Calculations on high quartz (O2Si) with WC yield a ΔE_f of -2.78 eV per atom. In the lab, O2Si (phase not stated) shows a formation enthalpy of -910.7 kJ/mol (298 K). Calculations on layered hexagonal AlN in P6_3/mmc with PET-OMat-S (machine-learned potential) yield a ΔE_f of -1.35 eV per atom. Measurements on AlN (P63mc) find a formation enthalpy of -318 kJ/mol (298 K, Kubaschewski thermochemical tables). Calculations on Al4TaTi in Amm2 with DFT-PBE (remark: doubtful: it includes the strain energy of another functional's geometry) yield a ΔE_f of -0.32 eV per atom. With PET-OMAD-S (machine-learned potential), we obtain for C2Ca3Hf3Sn2 in P-4m2 a ΔE_f of -0.40 eV per atom. With MACE-MPA-0 (machine-learned potential), we obtain for Ge2SeSnTe2 in P3m1 a ΔE_f of -0.22 eV per atom. Calculations on CdPbSe2 in Pmn2_1 with DFT-PBE (remark: doubtful: it includes the strain energy of another functional's geometry) yield a ΔE_f of -0.47 eV per atom. Calculations on Ge2NiPd in Pmn2_1 with DFT-PBEsol yield a ΔE_f of -0.40 eV per atom. Calculations on Li2TiGeO5 in P4/nmm with DFT-r2SCAN (remark: doubtful: it includes the strain energy of another functional's geometry) yield a ΔE_f of -2.54 eV per atom. With AM05, we obtain for I3InPb in Cmcm a ΔE_f of -0.61 eV per atom. Calculations on LiMgCo12P8 in P-6m2 with DFT (LDA) (remark: doubtful: it includes the strain energy of another functional's geometry) yield a ΔE_f of -0.76 eV per atom. Calculations on HfN3Zr2 in P-3m1 with DFT-PBEsol yield a ΔE_f of -1.97 eV per atom. Calculations on BaS2 in C2/c with DFT-PBE yield a ΔE_f of -1.45 eV per atom. With DFT-PBE, we obtain for SrSnMoO6 in P312 (remark: doubtful: it includes the strain energy of another functional's geometry) a ΔE_f of -2.14 eV per atom. Calculations on CuSe in F-43m with PET-MAD-S 1.6 (machine-learned potential) yield a ΔE_f of -0.20 eV per atom. Experimentally, CuSe (P63/mmc) has a formation enthalpy of -0.205 eV per atom (at 298 K, by calorimetry). Calculations on chalcopyrite AgGaTe2 with DFT-r2SCAN yield a ΔE_f of -0.34 eV per atom. When it is measured, the formation enthalpy is -119.6 kJ/mol (298 K, EMF). With DFT-PBE, we obtain for Bi2Pt in I4/mmm (remark: doubtful: it includes the strain energy of another functional's geometry) a ΔE_f of -0.10 eV per atom. Calculations on a two-dimensional structure of Cr2GeSiTe6 in R3 (1 layer) with DFT (LDA) yield a ΔE_f of 0.02 eV per atom. Calculations on CuAgBr2 in R3m with PBE+D3(BJ) (remark: doubtful: it includes the strain energy of another functional's geometry) yield a ΔE_f of -0.33 eV per atom. Calculations on SnSi3 in P1 with DFT-r2SCAN (remark: doubtful: it includes the strain energy of another functional's geometry) yield a ΔE_f of 0.27 eV per atom. Calculations on Ag3AsCa3Sb2 in P-62m with DFT-PBE (remark: doubtful: it includes the strain energy of another functional's geometry) yield a ΔE_f of -0.71 eV per atom. With PBE+D3(BJ), we obtain for TeSe5 in C2 a ΔE_f of -0.01 eV per atom. Calculations on HgS3Sb in P-1 with DFT (LDA) yield a ΔE_f of -0.08 eV per atom. With DFT-PBE, we obtain for F4InTi in P-43m a ΔE_f of -2.64 eV per atom. Calculations on ordered Sn0.5Si0.5O2 in Pmn2_1 with DFT-PBE yield a ΔE_f of -1.96 eV per atom.